Calculated properties

| Compound | Symmetry | System | experiment | Method | Remark | Result |
|---|---|---|---|---|---|---|
| PbSi5Ge6 | P3m1, No. 156 | uniaxial strain ∥ [0001]: +1% | - | RPBE | - | DOS within ~0.4 eV of EF 0.126 states/eV per atom; strain energy per atom 0.619 meV/atom; uniaxial tensile stress (negative in compression) 0.879 GPa |
| Ag3InSe2 | Pmmm, No. 47 | - | - | r2SCAN | doubtful: it includes the strain energy of another functional's geometry | E_f 0.2 eV/atom |
| La2ScYO6 | P21/c, No. 14 | - | - | PBEsol | - | mean La-site bond distance (CN = 4) 2.402 angstrom |
| Al2In2AsSb3 | R3m, No. 160 | - | - | LDA | - | E_f -0.1 eV/atom |
| GeSiO4 | P63mc, No. 186 | - | - | AM05 | - | average electron effective mass 0.61 m_e |
| LaYN2 | C2/m | +2.25% shear strain between [010] and [001] | - | PET-MAD-S 1.6+D3(BJ) (machine-learned potential) | - | strain energy per atom 2.432 meV/atom; τ 2.097 GPa |
| MnCaLi3As3 | R-3, No. 148 | - | - | PBEsol | - | maximum local spin moment 2.065 Bohr magnetons |
| SiSn | Pm-3m, No. 221 | - | - | GFN1-xTB (tight binding) | - | atomic volume 17 A^3/atom |
| cubic TaKO3 | - | - | band gap = 3.5 eV (perovskite) | HSEsol | - | theoretical Eg 3.4 eV |
| AlIn3Y2N6 | Cm, No. 8 | - | - | WC | doubtful | reciprocal of the direction-averaged inverse hole effective mass 0.721 m_e |
| Mo2TiWTe8 | Pm, No. 6 | (010) in-plane biaxial strain of +1.5% | - | PBE+D3(BJ) | - | DOS within ~0.4 eV of EF 0.451 states/eV per atom; strain energy per atom 3.391 meV/atom; average in-plane stress (tensile positive) 1.435 GPa |
| Pb2SSe | R-3m, No. 166 | - | PbS0.5Se0.5 (alloy, Fm-3m): band gap = 0.33 eV (300 K) | rSCAN | - | theoretical smallest valence-to-conduction band gap at the same k-point 0.644 eV |
| VNaPO5 | C2/c, No. 15 | spin polarisation off | VNaPO5 (P21/c): volume = 11.10 Å³/atom (293 K, diffraction) | AM05 | - | atomic volume 11 A^3/atom |
| AlRhIr | Pmmm, No. 47 | - | - | AM05 | doubtful | DOS within ~0.2 eV of EF 1.034 states/eV per atom |
| TaAu3Se3S | R3m, No. 160 | - | - | SevenNet-l3i5 (machine-learned potential) | - | atomic volume 30 A^3/atom |
| HgMg3S2Te2 | P3m1 | - | - | PBEsol | - | atomic volume 28 A^3/atom |